Simulation summary

At the GGA-PBEsol level, VFe3N (space group P4/mmm) (-1.5% (110) biaxial strain) (remark: doubtful) shows an a-axis lattice constant of 3.655 Å, a c-axis lattice parameter of 3.775 Å, a mass per unit volume of 7.656 g/cm3, an average nearest-neighbor distance ⟨dNN⟩ of 1.984 Å, a minimum first-shell distance around V of 1.888 Å and a maximum distance from V to its first-shell neighbors of 1.888 Å.
According to GGA-PBEsol, ordered Zr0.75Hf0.25O2 (space group P-4m2) (+2.25% (001) biaxial strain) has an a-axis lattice constant of 3.658 Å, a c-axis lattice parameter of 10.24 Å, a mass per unit volume of 7.027 g/cm3, an average nearest-neighbor distance ⟨dNN⟩ of 2.093 Å, a minimum first-shell distance around O of 2.086 Å and a maximum distance from O to its first-shell neighbors of 2.096 Å.
According to GGA-PBEsol, ErCo3B2 (space group P6/mmm) has an a-axis lattice constant of 4.948 Å, a c-axis lattice parameter of 2.943 Å, a mass per unit volume of 9.730 g/cm3 and an average nearest-neighbor distance ⟨dNN⟩ of 2.185 Å. As measured, it has a = 5.006, c = 3.024 Å (diffraction).
At the GGA-PBEsol level, Zr3Mo4CrN8 (space group P3m1) (+1.6% uniaxial strain parallel to [0001]) (remark: doubtful) shows an a-axis lattice constant of 2.896 Å, a c-axis lattice parameter of 23.01 Å, a mass per unit volume of 8.163 g/cm3, an average nearest-neighbor distance ⟨dNN⟩ of 2.173 Å, a minimum first-shell distance around Mo of 2.155 Å and a maximum distance from Mo to its first-shell neighbors of 2.208 Å.